First-principles data

Calculations on t-ZrO2 (+1.6% uniaxial strain along [100], other dimensions held) with rigid-ion Morse (force field) (remark: doubtful) yield a strain-induced change in total energy of 4.262 meV atom⁻¹ and a longitudinal stress in uniaxial tension (+) or compression (−) of 7.609 GPa.

Calculations on MnFeCo3Ni3 (space group P4mm) (+1.5% uniaxial strain along [001]) with MEAM (force field) yield a strain-induced change in total energy of 1.292 meV atom⁻¹ and a longitudinal stress in uniaxial tension (+) or compression (−) of 2.472 GPa.

With DFT-LDA, we obtain for Al2PSb (space group R3m) a computed E_gap of 0.46 eV.

With DFT (PBEsol), we obtain for Sn2C (space group I41/amd, no. 141) a ρ of 7.790 g/cm³, an avg. NN distance rNN of 2.299 angstrom, a lattice parameter along the a axis of 4.990 angstrom, a cell parameter along the c axis of 8.541 angstrom and an average nearest-neighbor distance at the 6-coordinate C site of 2.433 angstrom.

Calculations on Ge7Si5 (space group Cm, no. 8) with r2SCAN+rVV10 (remark: doubtful: it includes the strain energy of another functional's geometry) yield a formation energy from the elements of 0.01 eV atom⁻¹.

With DFT-LDA, we obtain for lonsdaleite Si a mean atomic volume of 19.6 A^3/atom. In experiments on Si (Fd-3m), the volume is 20.02 Å³/atom (diffraction).

Calculations on HfW2VN2 (space group P4mm, no. 99) (at 6 GPa) with DFT (PBE) yield a computed E_gap of 0.00 eV.

With DFT (PBEsol), we obtain for LaNi2Si3 (space group P6/mmm, no. 191) (+0.8% biaxial strain in the (0001) plane) a density of electronic states g(E) within roughly 0.2 eV on either side of the Fermi level of 0.470 states/eV per atom, a strain-induced change in total energy of 1.357 meV atom⁻¹ and a mean in-plane stress σ∥ (positive = tensile) of 1.919 GPa.

With DFT-LDA, we obtain for RuCoNiSi6 (space group Imm2, no. 44) a lattice parameter along the a axis of 3.770 angstrom, a cell length b of 5.505 angstrom, a cell parameter along the c axis of 11.43 angstrom, a ρ of 5.420 g/cm³ and an avg. NN distance rNN of 2.308 angstrom.

With DFT (r2SCAN), we obtain for Fe4CoPd2Ni (space group R3m, no. 160) (remark: doubtful: it includes the strain energy of another functional's geometry) a formation energy from the elements of 0.05 eV atom⁻¹.

Calculations on B2 KI with DFT (PBEsol) (remark: without LO-TO splitting) yield a highest Γ-point phonon frequency of 75 cm⁻¹. In the lab, KI (Fm-3m) shows a highest zone-centre phonon of 101 cm⁻¹ (film, far-infrared transmission).

Calculations on Na2TaNbO6 (space group R3, no. 146) with DFT (r2SCAN) yield a lattice parameter along the a axis of 5.481 angstrom, a cell parameter along the c axis of 13.70 angstrom, a ρ of 5.812 g/cm³ and an avg. NN distance rNN of 2.006 angstrom.

Calculations on NaGaP2S7 (space group C2, no. 5) with PET-OMat-S (machine-learned potential) yield a formation energy from the elements of -0.45 eV atom⁻¹.

Calculations on CoPtPdNi (space group P4mm) with DFT (PBE) yield a lattice parameter along the a axis of 2.695 angstrom, a cell parameter along the c axis of 7.354 angstrom, a ρ of 13.03 g/cm³ and an avg. NN distance rNN of 2.642 angstrom.

Calculations on Mg3ZnO4 (space group P-3m1, no. 164) (P-3m1 order with 50% unlike pairs) with DFT (PBE) yield a ρ of 3.664 g/cm³, an avg. NN distance rNN of 2.030 angstrom, a lattice parameter along the a axis of 3.515 angstrom and a cell parameter along the c axis of 17.13 angstrom.

Calculations on cubic LaAlO3 (space group Pm-3m) (+1.6% biaxial strain in the (001) plane) with PET-MAD-S 1.6 (machine-learned potential) yield a strain-induced change in total energy of 6.266 meV atom⁻¹ and a mean in-plane stress σ∥ (positive = tensile) of 5.630 GPa.

With PET-OMat-S (machine-learned potential), we obtain for W2Mo (space group Fmmm, no. 69) (-3% uniaxial strain along [100]) a strain-induced change in total energy of 17.95 meV atom⁻¹ and a longitudinal stress in uniaxial tension (+) or compression (−) of -11.95 GPa.

Calculations on Cs4Au6S5 (space group P31m, no. 157) (+1% uniaxial strain along [0001]) with DFT (r2SCAN) yield a computed Eg^dir of 2.606 eV.

Calculations on HfGeSi2O8 (space group Imm2, no. 44) with AM05 yield a hole effective mass mh* harmonically averaged over directions of 1.567 m₀.

With DFT-LDA, we obtain for BAs (space group P63mc) (on the lattice of BP) an elastic tensor component C33 of 603.7 GPa and an elastic tensor component C44 of 125.3 GPa.

With HSE06@PBE, we obtain for cubic CaSnO3 a computed E_gap of 3.06 eV. When CaSnO3 (Pnma) is measured, the band gap is 4.4 eV (powder, diffuse reflectance).

Calculations on RuNiGe2 (space group Pmn21, no. 31) (-2% biaxial strain in the (010) plane) with PET-OMat-S+D3(BJ) (machine-learned potential) yield a mean atomic volume of 13.8 A^3/atom.

With hybrid DFT (HSE06), we obtain for La2YSc3O9 (space group P3m1, no. 156) a computed Eg^dir of 4.701 eV.

With DFT (PBEsol), we obtain for γ-Zn3P2O8 a mean atomic volume of 12.3 A^3/atom. Experimentally, Zn3P2O8 (C2/c) has a volume of 12.80 Å³/atom (diffraction).